Calculated properties

Task: estimate the LAK result for tetragonal palladous oxide (+2% axial strain in the [001] direction).
Answer: volume per atom 13.3 Å^3/atom
In experiments on unstrained PdO (P42/mmc), the volume is 12.23 Å³/atom (diffraction).

Task: estimate the SevenNet-0 (machine-learned potential) result for InGa₃ScN₅ (space group Imm2, orthorhombic).
Answer: volume per atom 11.0 Å^3/atom

Q: What does DFT-r2SCAN give for TlAlP₂ (space group I4̄2d, tetragonal)?
A: The volume per atom is 23.6 Å^3/atom.

Task: estimate the DFT-PBEsol result for Pb₃PtLa (space group I4mm, tetragonal).
Answer: volume per atom 27.9 Å^3/atom

Q: What does DFT-PBEsol give for Fe₃Mn (space group Pm3̄n, cubic) (remark: doubtful)?
A: The volume per atom is 10.8 Å^3/atom.

Task: estimate the DFT-PBEsol result for GaAlNb₇TaGe₂ (space group P1, triclinic).
Answer: volume per atom 16.7 Å^3/atom

Q: What does DFT-HSE06 give for VNb₂TaN₄ (space group Pmm2, orthorhombic)?
A: The volume per atom is 10.1 Å^3/atom.

Q: What does PET-OMat-S (machine-learned potential) give for Hf₃Si₂ (space group P4/mbm, tetragonal) (biaxial ε_∥ = +0.5%, (001) plane)?
A: The volume per atom is 18.2 Å^3/atom.

Q: What does DFT-r2SCAN give for AgCu₃ScMg (space group R3m, rhombohedral)?
A: The volume per atom is 15.5 Å^3/atom.

Q: What does MACE-MPA-0+D3(BJ) (machine-learned potential) give for alpha-N (space group Pa-3) (at 1 GPa)?
A: The volume per atom is 20.1 Å^3/atom.

Task: estimate the DFT-PBEsol result for Na2PbBr4 (space group Cmmm).
Answer: volume per atom 31.0 Å^3/atom

Q: What does Tersoff (force field) give for wurtzite SiGe (space group P6₃mc, hexagonal)?
A: The volume per atom is 21.3 Å^3/atom.

Q: What does DFT-r2SCAN give for CaSr₃Cl₈ (space group Pm3̄m, cubic)?
A: The volume per atom is 27.6 Å^3/atom.

Task: estimate the DFT-HSE06 result for MnVTa (space group Imma, orthorhombic).
Answer: volume per atom 13.8 Å^3/atom

Task: estimate the MS-B86bl result for Ni₂ReTi₃ (space group P4/mmm, tetragonal) (+3% axial strain in the [100] direction).
Answer: volume per atom 14.1 Å^3/atom

Task: estimate the SevenNet-l3i5 (machine-learned potential) result for SrPdO3 (space group P6322).
Answer: volume per atom 16.0 Å^3/atom